Simulation summary

[r2SCAN+D3(BJ)] C15H10O2 in P-1, at p = 1.5 GPa: volume = 8.5 A^3/atom; vs lab value: C15H10O2 (P-1) at ambient pressure: volume = 9.78 Å³/atom (296 K, diffraction)
[LDA] CuIr in I4_1/amd: volume = 12.6 A^3/atom
[r2SCAN+SOC] Co4Ge2LaSc3Si2 in I4mm, (001) in-plane biaxial strain of -3%: volume = 16.6 A^3/atom
[TM] B3Ga2N3P2 in I-4m2: volume = 10.0 A^3/atom
[SevenNet-l3i5 (machine-learned potential)] UAsS in I4/mmm: volume = 20.1 A^3/atom; vs lab value: UAsS (P4/nmm): volume = 20.18 Å³/atom (diffraction)
[GAM] AgBC4N4 in P-43m, (001) in-plane biaxial strain of -0.8%: volume = 19.9 A^3/atom
[PET-OMAD-S (machine-learned potential)] TaNbRh6 in P4/mmm, -1.5% biaxial strain in the (001) plane: volume = 14.0 A^3/atom
[r2SCAN+D3(BJ)-ATM] CaCdO7V2 in C2: volume = 14.2 A^3/atom
[PBEsol] CdRhBr6 in R-3: volume = 25.6 A^3/atom
[r2SCAN] O9PbTa7 in P4/mmm: volume = 12.7 A^3/atom
[MEAM (force field)] CoFe2 in P-3m1, (0001) in-plane biaxial strain of +1.2%: volume = 11.8 A^3/atom
[GAM] CoIn8Sc2 in P4/mmm: volume = 22.6 A^3/atom